Task: estimate the PET-MAD-S 1.6 (machine-learned potential) result for MgZn3S2Se2 in Pmm2 (on the lattice of CdZn3S2Se2).
Answer: bulk modulus B 57 GPa

Q: What does PET-OMAD-S (machine-learned potential) give for Ca2Pd6Ga in C2/m, monoclinic (uniaxial [100] strain of +1%)?
A: The V/N is 17.7 Å³ per atom.

Q: What does SevenNet-0+D3(BJ) (machine-learned potential) give for W2SSe2Te in P3m1, trigonal?
A: The V/N is 20.5 Å³ per atom.

Task: estimate the r²SCAN result for LaTeO in Cmce, orthorhombic.
Answer: V/N 23.7 Å³ per atom

Q: What does HSE06+D3(BJ) give for ZrSnSSe3 in Cm, monoclinic ((100) biaxial strain, ε = +1.6%) (remark: doubtful)?
A: The calculated lowest direct band-gap energy E_dir is 0.538 eV.

Q: What does PET-OMat-S (machine-learned potential) give for Ba3NbFe2S9 in P-3m1, trigonal?
A: The Hill-averaged shear modulus GH is 21.24 GPa, the VRH Young's modulus is 56.99 GPa, the elastic constant C11 is 99.60 GPa, the elastic constant C12 is 44.72 GPa, the elastic constant C13 is 37.77 GPa and the elastic constant C33 is 99.94 GPa.

Q: What does HISS give for SrScS2 in Imma, orthorhombic (C2/m ordering)?
A: The calculated band gap is 0.00 eV.

Task: estimate the r²SCAN result for ordered W0.5Mo0.5Se3 in P3m1, trigonal.
Answer: V/N 31.7 Å³ per atom

Task: estimate the evGW0@r²SCAN result for MgZn2O3 in P3m1, trigonal (uniaxial [11-20] strain of -1.2%).
Answer: calculated band gap 3.44 eV
Measurements on MgZn2O3 (alloy, P63mc) find a band gap of 3.99 eV (film, optical transmission).

Q: What does r²SCAN give for HfNb2N in Cmc21?
A: The V/N is 15.6 Å³ per atom.

Task: estimate the PET-OMAD-S (machine-learned potential) result for N-Nb2O5 ((100) biaxial strain, ε = +3%).
Answer: strain energy per atom 18.66 meV atom⁻¹ and average in-plane stress (tensile positive) 7.000 GPa

Task: estimate the HSE result for Pb2CdS2Se in Imm2, orthorhombic (+1.5% [001]/[100] shear strain).
Answer: calculated lowest direct band-gap energy E_dir 1.608 eV, direction-averaged hole mass mh (harmonic mean) 0.254 m0, strain energy per atom 0.482 meV atom⁻¹ and tangential stress 0.407 GPa

Task: estimate the r²SCAN result for SrHOCl in P63mc, hexagonal ((11-20) biaxial strain, ε = +2.25%) (remark: doubtful).
Answer: direction-averaged hole mass mh (harmonic mean) 2.004 m0

Q: What does PET-OMAD-S (machine-learned potential) give for TiAl2 in Pmmn, orthorhombic (under biaxial strain of +1.5% in the (001) plane, other dimensions fixed)?
A: The strain energy per atom is 5.149 meV atom⁻¹ and the average in-plane stress (tensile positive) is 3.029 GPa.

Task: estimate the GW (G0W0 from PBEsol) result for MgAuSb in F-43m, cubic.
Answer: calculated band gap 0.00 eV

Q: What does PBEsol+SOC give for URhIn in P-62m, hexagonal?
A: The density of states N(E) averaged over approximately EF ± 0.2 eV is 1.835 states/eV per atom, the maximum site-projected spin moment is 1.475 μB and the magnitude of the largest atomic orbital magnetic moment is 1.959 μB.